Computed values

Compound & Space group & System & Method & Remark & Result & experiment \\
\hline
calcium yttrium gold germanide CaYAuGe & F-43m & Ge-site Al (Al$_\text{Ge}$), substitution level 1/8 & r2SCAN meta-GGA & - & lattice constant a 7.193 Å; mean distance from the doped site to its 8 nearest neighbours 3.180 Å; change in volume per atom 0.389 % & - \\
Ti-Nb-Fe compound TiNbFe$_{4}$ & F-43m & - & r2SCAN meta-GGA & doubtful & lattice constant a 6.853 Å & - \\
Ti-Cu-Al compound TiCu$_{2}$Al & Fm-3m & Ti-site Re (Re$_\text{Ti}$), substitution level 1/8 & r2SCAN meta-GGA & - & lattice constant a 5.971 Å; mean distance from the doped site to its 8 nearest neighbours 2.631 Å; change in volume per atom -0.486 % & - \\
SrMg5Bi4 & P-3m1 & K substituting for Sr, 1 in 4 & r2SCAN meta-GGA & - & lattice constant a 4.745 Å; lattice constant c 15.45 Å; mean distance from the doped site to its 6 nearest neighbours 3.475 Å; change in volume per atom 0.438 % & - \\
delafossite silver aluminate & R-3m & - & HSE06 hybrid DFT & - & lattice constant a 2.889 Å; lattice constant c 18.33 Å & a = 2.89, c = 18.27 Å (3-layer polytype, powder) \\
ordered AlP$_{0.5}$As$_{0.5}$ & Pmm2 & As-site Sb (Sb$_\text{As}$) (site 3 of 3), substitution level 1/6 & r2SCAN meta-GGA & - & lattice constant a 3.973 Å; lattice constant b 3.973 Å; lattice constant c 16.84 Å; mean distance from the doped site to its 4 nearest neighbours 2.586 Å; change in volume per atom 2.189 % & - \\
epsilon-dititanium nitride & P4$_{2}$/mnm & N-site O (O$_\text{N}$), substitution level 1/8 & r2SCAN meta-GGA & - & lattice constant a 4.945 Å; lattice constant c 3.023 Å; mean distance from the doped site to its 6 nearest neighbours 2.089 Å; change in volume per atom -0.076 % & - \\
hafnium niobium nitride HfNbN$_{2}$ & P-6m2 & N-site P (P$_\text{N}$) (next to 3 Hf and 3 Nb), substitution level 1/24 & r2SCAN meta-GGA & - & lattice constant a 3.076 Å; lattice constant c 16.64 Å; mean distance from the doped site to its 6 nearest neighbours 2.378 Å; change in volume per atom 2.151 % & - \\
Ta-Mn-Pt compound TaMnPt$_{2}$ & P4/mmm & - & r2SCAN meta-GGA & - & lattice constant a 3.895 Å; lattice constant c 3.970 Å & - \\
europium lanthanum iodide EuLaI$_{4}$ & C2/c & - & DFT (PBEsol) & - & lattice constant a 10.04 Å; lattice constant b 14.48 Å; lattice constant c 7.450 Å & b = 14.791 Å (single crystal, 293 K, single-crystal X-ray diffraction, on the paper's own axes) \\
calcium orthostannate (Ca$_{2}$SnO$_{4}$) & Pbam & Sn-site Be (Be$_\text{Sn}$), substitution level 1/4 & HSE06 hybrid DFT & - & lattice constant a 5.816 Å; lattice constant b 9.418 Å; lattice constant c 3.302 Å; mean distance from the doped site to its 6 nearest neighbours 2.136 Å; change in volume per atom -0.831 % & - \\
Ga3Al5As8 & Cm & - & r2SCAN meta-GGA & - & lattice constant a 13.90 Å; lattice constant b 8.025 Å; lattice constant c 6.950 Å & - \\
Ti$_{3}$SiC & Cmcm & Ti-site Mo (Mo$_\text{Ti}$) (14-fold site), substitution level 1/18 & DFT (PBEsol) & - & lattice constant a 3.138 Å; lattice constant b 10.28 Å; lattice constant c 8.156 Å; mean distance from the doped site to its 2 nearest neighbours 2.114 Å; change in volume per atom -0.498 % & - \\
Rh-Pt compound RhPt$_{4}$ & R-3m & - & r2SCAN meta-GGA & - & lattice constant a 2.768 Å; lattice constant c 33.90 Å & - \\
strontium zinc phosphide SrZn$_{2}$P$_{2}$ & P-3m1 & Zn-site In (In$_\text{Zn}$), substitution level 1/12 & r2SCAN meta-GGA & - & lattice constant a 4.128 Å; lattice constant c 7.090 Å; mean distance from the doped site to its 4 nearest neighbours 2.582 Å; change in volume per atom 2.027 % & - \\
MoVS$_{3}$Se & Pmm2 & S-site P (P$_\text{S}$) (site 2 of 3), substitution level 1/12 & r²SCAN+D3(BJ) & - & lattice constant a 3.236 Å; lattice constant b 12.11 Å; lattice constant c 5.617 Å; mean distance from the doped site to its 3 nearest neighbours 2.284 Å; change in volume per atom 1.594 % & - \\
HP2-silicon disulfide & - & Si-site Co (Co$_\text{Si}$) (site 3 of 3), substitution level 1/12 & HSE06 hybrid DFT & - & lattice constant a 7.497 Å; lattice constant b 7.656 Å; lattice constant c 15.26 Å; mean distance from the doped site to its 4 nearest neighbours 2.207 Å; change in volume per atom 2.501 % & - \\
SnGe$_{14}$C & P3m1 & - & r2SCAN meta-GGA & - & lattice constant a 3.966 Å; lattice constant c 26.08 Å & - \\
Ba4ScPb3O12 & Im-3m & As substituting for Pb, 1 in 6 & r2SCAN meta-GGA & - & lattice constant a 8.435 Å; mean distance from the doped site to its 6 nearest neighbours 1.877 Å; change in volume per atom -3.267 % & - \\
K2B2S7 & P-1 & Ba substituting for K, 1 in 8 & HSE06 hybrid DFT & - & lattice constant a 6.867 Å; lattice constant b 8.274 Å; lattice constant c 10.60 Å; mean distance from the doped site to its 10 nearest neighbours 3.389 Å; change in volume per atom -0.071 % & - \\
potassium barium bismuth oxide KBa$_{2}$BiO & P4/mmm & - & r2SCAN meta-GGA & - & lattice constant a 5.436 Å; lattice constant c 5.328 Å & - \\
ordered PtSe$_{1.2}$Te$_{0.8}$ & P-1 & - & r²SCAN+rVV10 & - & lattice constant a 3.866 Å; lattice constant b 6.562 Å; lattice constant c 14.28 Å & - \\
ordered SrMg$_{0.5}$Zn$_{0.5}$ & P4/mmm & Zn-site Li (Li$_\text{Zn}$), 10% Li-doped & r2SCAN meta-GGA & - & lattice constant a 3.965 Å; lattice constant c 8.448 Å; mean distance from the doped site to its 8 nearest neighbours 3.475 Å; change in volume per atom 0.825 % & - \\
palladium manganese telluride Pd$_{2}$MnTe$_{4}$ & I4$_{1}$/amd & - & DFT (PBEsol) & - & lattice constant a 7.832 Å; lattice constant c 11.06 Å & - \\
Ta-Ni compound TaNi$_{8}$ & I4/mmm & Ni-site Fe (Fe$_\text{Ni}$) (next to 11 Ni and 1 Ta), substitution level 1/24 & r2SCAN meta-GGA & - & lattice constant a 7.556 Å; lattice constant c 3.535 Å; mean distance from the doped site to its 12 nearest neighbours 2.504 Å; change in volume per atom 0.545 % & - \\
magnesium lanthanum silicide MgLa$_{2}$Si$_{2}$ & P4/mbm & - & r2SCAN meta-GGA & - & lattice constant a 7.539 Å; lattice constant c 4.495 Å & - \\
ZrRh3B & Pm-3m & Au substituting for Rh, 1 in 24 & r2SCAN meta-GGA & - & lattice constant a 4.123 Å; mean distance from the doped site to its 2 nearest neighbours 2.109 Å; change in volume per atom 0.946 % & - \\
FrCrN2 & Fd-3m & Ta substituting for Cr, 1 in 8 & r2SCAN meta-GGA & - & lattice constant a 8.304 Å; mean distance from the doped site to its 4 nearest neighbours 1.930 Å; change in volume per atom 3.121 % & - \\
WAs2 & C2/m & Pt substituting for W, 5% Pt & r2SCAN meta-GGA & - & lattice constant a 9.087 Å; lattice constant b 3.376 Å; lattice constant c 7.693 Å; mean distance from the doped site to its 11 nearest neighbours 2.919 Å; change in volume per atom 0.679 % & - \\
rutile titanium dioxide & P4$_{2}$/mnm & Ti-site Pt (Pt$_\text{Ti}$), substitution level 1/8 & HSE06 hybrid DFT & - & lattice constant a 4.584 Å; lattice constant c 2.961 Å; mean distance from the doped site to its 6 nearest neighbours 1.992 Å; change in volume per atom 0.680 % & - \\
yttrium indium selenide YInSe$_{3}$ & P3m1 & - & r²SCAN+D3(BJ) & - & lattice constant a 4.144 Å; lattice constant c 9.669 Å; density 5.088 g/cm³; mean distance to the nearest neighbour 2.651 Å; mean spacing of the layers 9.669 Å & - \\
niobium copper phosphide Nb$_{6}$CuP$_{2}$ & P-62m & - & DFT (PBEsol) & - & lattice constant a 6.818 Å; lattice constant c 3.497 Å; density 8.055 g/cm³; mean distance to the nearest neighbour 2.569 Å; mean distance from P to its 9 nearest neighbours 2.651 Å & - \\